DFT results

1. ThAl$_2$ [P6/mmm], uniaxial strain ∥ [0001]: +2.4%: r2SCAN+rVV10 volume per atom 24 Å^3/atom; vs lab value: unstrained ThAl2 (P6/mmm): volume = 23.13 Å³/atom (diffraction)
2. Zr$_4$Co$_7$Ge$_6$ [Im$\bar{3}$m]: r²SCAN volume per atom 14 Å^3/atom
3. WNbSe$_3$Te [P3m1]: LDA (VWN) DOS within ~0.2 eV of E$_F$ 0.514 states/eV per atom
4. vanadium diselenide, freestanding sheet, uniaxially strained by +0.5% along a shortest lattice vector: PBEsol (remark: not the ground state; doubtful) DOS within ~0.2 eV of E$_F$ 0.719 states/eV per atom, spin polarization near E$_F$ -11.26 %, highest spin magnetic moment among all atomic sites 0.276 μB
5. NbMo [Cmmm]: PBEsol volume per atom 16 Å^3/atom
6. ordered W$_{0.5}$Mo$_{0.5}$S$_2$ [P$\bar{6}$m2], at p = 2 GPa: GFN1-xTB (tight binding) volume per atom 17 Å^3/atom
7. AgHF2 [R-3m]: PET-MAD-S 1.6+D3(BJ) (machine-learned potential) E$_{form}$ -1.4 eV atom⁻¹
8. TiGeC2 [P63mc], +1.6% biaxial strain in the (0001) plane: TASK calculated band gap 1.9 eV
9. rock-salt silver chloride: PBE volume per atom 22 Å^3/atom; vs lab value: volume = 21.33 Å³/atom (diffraction)
10. LiTaS3 [R3c]: r²SCAN (remark: doubtful) ε$_∞$ (isotropic average) 11.71, orientationally averaged refractive index in the long-wavelength limit 3.422
11. ordered Ta$_{0.5}$Nb$_{0.5}$P [P$\bar{6}$m2]: PET-OMat-S (machine-learned potential) E$_{form}$ -1.0 eV atom⁻¹
12. lithium manganese phosphate [I$\bar{4}$]: PBE+U highest spin magnetic moment among all atomic sites 4.519 μB; vs lab value: LiMnPO4 (Pnma): ordered moment = 4.29 μB (for Mn)
13. B2 AlNi, +3% (111) biaxial strain: PBE (remark: without LO-TO splitting) highest Γ-point phonon frequency 303 1/cm
14. LaYAl$_2$O$_6$ [R32]: PBEsol (remark: doubtful) hole effective mass (harmonic mean over directions) 0.979 m_0
15. HfSnO$_4$ [Cmmm]: PBE static relative permittivity 18
16. Bi2S3 [Pnma], +2% uniaxial strain along [010]: HSE06 calculated direct band gap 1.798 eV; vs lab value: Bi2S3 (Pnma): smallest direct gap = 1.7 eV (electrodeposited film)